{"compound": "monoclinic Cu₂CdSiS₂Te₂", "space_group": "#5", "system": "Sb atom occupying a Te lattice site, 1 out of 8", "method": "r2SCAN+SOC", "computed max. energy gap near E_F [eV]": 0.868, "computed energy separation between the highest filled and lowest empty states [eV]": 0.000}
{"compound": "Cu2CdGeSTe3", "space_group": "Cm", "system": "(010) surface, 8.4 Å film", "method": "DFT-HSE06", "computed VBM–CBM gap [eV]": 1.58}
{"compound": "orthorhombic ZrFeNi₂Pd₂ intermetallic", "space_group": "#44", "method": "DFT-PBEsol", "magnetic moment [Bohr magnetons per atom]": 0.60}
{"compound": "(010)-oriented monoclinic Ag₂GeS₃ surface", "space_group": "#9", "system": "18.1 Å thick film", "method": "DFT-PBEsol", "computed smallest direct gap [eV]": 0.731, "experiment": "bulk Ag2GeS3 (Cmc21): smallest direct gap 2.13 eV (powder, UV-vis diffuse reflectance)"}
{"compound": "monoclinic KCNSe", "space_group": "#14", "method": "DFT-HSE06", "volume [Å³/atom]": 26.9}
{"compound": "orthorhombic MnAg₃Pt₅ intermetallic", "space_group": "#44", "method": "PET-OMat-S (machine-learned potential)", "volume [Å³/atom]": 16.0}
{"compound": "tetragonal Ti₂IrCo₂PtAl₂", "space_group": "#115", "system": "neutral Ir vacancy, calculated in a cell of 32 atoms", "method": "DFT-PBEsol", "density of states within about 0.4 eV of the Fermi energy [states/eV per atom]": 0.646, "degree of spin polarisation around E_F [%]": 12.80, "net spin magnetic moment per cell [μ_B]": 6.043, "highest spin magnetic moment among all atomic sites [μ_B]": 1.085}
{"compound": "tetragonal TaMo₃ intermetallic", "space_group": "#129", "system": "(001) slab, 12.7 Å thick film", "method": "DFT-r2SCAN", "density of states within about 0.2 eV of the Fermi energy [states/eV per atom]": 1.272}
{"compound": "(100)-oriented monoclinic Y₂Mo₂Ge₂C surface", "space_group": "#12", "system": "13.7 Å thick film", "method": "DFT-r2SCAN", "density of states within about 0.2 eV of the Fermi energy [states/eV per atom]": 0.427}
{"compound": "Rb2Co2NiS4", "space_group": "Fmmm", "system": "(110) surface, 4.9 Å film", "method": "r2SCAN+rVV10", "ionization energy [eV]": 2.81}
{"compound": "VCu2", "space_group": "I4/mmm", "system": "(001) surface, 11.3 Å film", "method": "DFT-HSE06", "work function φ [eV]": 3.81}
{"compound": "monoclinic VSn₂S₄Se₂", "space_group": "#12", "method": "r2SCAN+D3(BJ)", "unit-cell edge length a [Å]": 13.40, "cell parameter along the b axis [Å]": 3.599, "c-axis lattice parameter [Å]": 8.765, "calculated density [g/cc]": 4.680, "average nearest-neighbor distance [Å]": 2.500, "lattice parameter β (conventional cell) [deg]": 105.4}
{"compound": "Pt5Sn", "space_group": "Cmmm", "system": "neutral Pt vacancy (site 2 of 3), 36-atom cell, Sn-rich", "method": "DFT-r2SCAN", "formation enthalpy [eV]": 0.47}
{"compound": "chalcopyrite cadmium tin diphosphide", "space_group": "#122", "system": "Co atom occupying a Sn lattice site, 1 out of 8", "method": "DFT-PBEsol", "net spin magnetic moment per cell [μ_B]": 0.935, "highest spin magnetic moment among all atomic sites [μ_B]": 0.514}
{"compound": "rhombohedral Fe₂Co₂Al intermetallic", "space_group": "#166", "system": "(101̄1) slab, 9.9 Å thick film", "method": "TM", "magnetic moment [Bohr magnetons per atom]": 1.69}
{"compound": "trigonal Y₂SSeH₂", "space_group": "#164", "system": "neutral antisite S on the Se sublattice, relative to the pure elements, supercell of 54 atoms", "method": "SCAN+rVV10", "remark": "doubtful: it includes the strain energy of another functional's geometry", "formation enthalpy [eV]": -0.49}
{"compound": "trigonal indium gallium sulfide InGa₅S₆", "space_group": "#156", "system": "Ge atom occupying an In lattice site, 1 out of 4", "method": "DFT (LDA)", "remark": "doubtful: it includes the strain energy of another functional's geometry", "substitutional energy [eV]": 1.37}
{"compound": "Cd2Zn3S2Te3", "space_group": "R3m", "system": "(11-20) surface, 6.3 Å film", "method": "DFT-HSE06", "conduction band minimum below the vacuum level [eV]": 3.46}
{"compound": "monoclinic SrN (strontium mononitride)", "space_group": "#12", "system": "(001) slab, 13.3 Å thick film", "method": "BEEF-vdW", "remark": "doubtful: it includes the strain energy of another functional's geometry", "surface energy per unit area [J/m2]": 0.53}
{"compound": "hexagonal Hf₆PdIn₂ intermetallic", "space_group": "#189", "system": "neutral antisite In on the Hf sublattice (13-fold site), relative to the pure elements, supercell of 27 atoms", "method": "DFT-r2SCAN", "formation enthalpy [eV]": 0.42}
{"compound": "rhombohedral Nb₃Mo₃PtAl intermetallic", "space_group": "#146", "method": "DFT-HSE06", "density of states within about 0.4 eV of the Fermi energy [states/eV per atom]": 0.754}
{"compound": "ordered InSe₀.₇₅S₀.₂₅", "system": "Ga atom occupying an In lattice site (site 1 of 4) in a sheet, 25% Ga substitution", "method": "DFT-PBEsol", "conduction band minimum below the vacuum level [eV]": 4.35}
{"compound": "Zr2CoPt3Si4", "space_group": "P-4m2", "method": "AM05", "density of states within about 0.4 eV of the Fermi energy [states/eV per atom]": 0.330}
{"compound": "(001)-oriented monoclinic copper zinc germanide Cu₆Zn₅Ge surface", "space_group": "#10", "system": "19.1 Å thick film", "method": "DFT (LDA)", "density of states within about 0.2 eV of the Fermi energy [states/eV per atom]": 0.289}